formula, space group, case, method, result, lab value
WAlO4, Cmmm, -, r2SCAN, atomic volume 9.9 Å³/atom, WAlO4 (C2/m): volume = 9.78 Å³/atom (diffraction)
Tl2PbI4, C2/m, -, MACE-MPA-0 (machine-learned potential), atomic volume 45.8 Å³/atom, -
BeZn3SeTe3, Cm, -, PBEsol, B0 55 GPa, -
Ag2CdGeS4, I-42m, "uniaxial [100] strain of +2%, laterally clamped", r2SCAN, strain-induced change in total energy 2.116 meV atom⁻¹; tension-positive uniaxial stress 1.462 GPa, -
BaZnO2, Cmcm, "+3% biaxial strain in the (010) plane, other dimensions held", HSE06, computed minimum direct band gap 3.572 eV, -
PdNi2InSb, P3m1, -, AM05, electronic DOS in a window of about ±0.2 eV centered on the Fermi energy 0.531 states/eV per atom, -
Ra4As3PH4, R3m, -, PBEsol, electron band mass 0.45 m_e, -
Mg2CuZnO4, Pmm2, -, rVV10, atomic volume 11.3 Å³/atom, -
BN, Fmm2, shear strain of +4.5% between the [001] and [100] directions, LDA, computed minimum direct band gap 4.423 eV, "BN (hexagonal (layered), P63/mmc): smallest direct gap = 6.42 eV (film, 300 K, photocurrent excitation spectroscopy)"
LaSnC, P4/nmm, -, r2SCAN, crystal density 6.167 g/cc; average nearest-neighbor distance 2.677 Å; lattice parameter along the a axis 3.946 Å; unit-cell parameter c 9.326 Å; average distance from the C site to its 4 nearest neighbors 2.475 Å, -
Ba2SrV2O8, R-3m, -, HSE06, atomic volume 15.4 Å³/atom, -
Zr5Ru3, P4/mmm, -, HSE06, lowest Γ-point phonon frequency excluding acoustic modes (imaginary reported as negative) 65.93 cm⁻¹, -
Rb2CsTcO4, I-4, -, HSE06, computed electronic band gap 2.27 eV, -
PbZnTe2, P-4m2, -, HSE06, computed minimum direct band gap 1.473 eV, -
TaNb2, Fd-3m, -, HSE06, enthalpy of formation 0.06 eV atom⁻¹, -
CaRh2GeP, I4mm, -, PET-OMAD-S (machine-learned potential), enthalpy of formation -0.96 eV atom⁻¹, -